{"formula": "TiCoNiSi6", "sg": "P3m1", "case": "+1% uniaxial strain along [11-20]", "xc": "LDA", "density of states within about 0.2 eV of the Fermi level [states/eV per atom]": 0.272}
{"formula": "ZrO2", "sg": "Pca21", "case": "-1% biaxial strain in the (100) plane", "xc": "PBEsol", "static dielectric constant": 24.9, "lab value": "unstrained ZrO2 (phase not stated): static permittivity = 25 (approximate value)"}
{"formula": "marcasite-type OsAs2", "case": "+1% biaxial strain in the (010) plane", "xc": "LDA", "lowest optical phonon at the zone centre (negative if imaginary) [cm⁻¹]": 126.7}
{"formula": "InSbSTe2", "case": "sheet", "xc": "PET-OMAD-S (machine-learned potential)", "lowest optical phonon at the zone centre (negative if imaginary) [cm⁻¹]": 22.63}
{"formula": "PdCuAuSn", "sg": "Pmm2", "xc": "r2SCAN", "longest distance from Pd to its first shell of neighbours [Å]": 2.996}
{"formula": "GeSnO3", "sg": "Amm2", "xc": "PBE0@PBE", "computed smallest direct gap [eV]": 4.298}
{"formula": "Ni9Al2Ge", "sg": "P4/mmm", "case": "+1.5% biaxial strain in the (100) plane", "xc": "PBEsol", "volume [Å³ per atom]": 11.0}
{"formula": "Li2TaNbO6", "sg": "C2", "case": "+2% biaxial strain in the (100) plane", "xc": "LDA", "computed band gap [eV]": 3.69}
{"formula": "cubic cesium lead iodide", "case": "at 1 GPa", "xc": "PET-OMat-S (machine-learned potential)", "volume [Å³ per atom]": 49.5, "lab value": "CsPbI3 (Pnma) at ambient pressure: volume = 44.39 Å³/atom (293 K, diffraction)"}
{"formula": "TaNbC", "sg": "P3m1", "case": "P3m1 order with 50% unlike pairs", "xc": "MACE-MPA-0 (machine-learned potential)", "energy relative to the P3m1 order with 40% unlike pairs [meV/atom]": -2.645}
{"formula": "BaPbZr2O6", "sg": "Pmm2", "xc": "MACE-MPA-0 (machine-learned potential)", "lowest optical phonon at the zone centre (negative if imaginary) [cm⁻¹]": 41.01}
{"formula": "ordered Si0.5Ge0.5", "sg": "P-6m2", "xc": "HSEsol", "computed smallest direct gap [eV]": 0.783}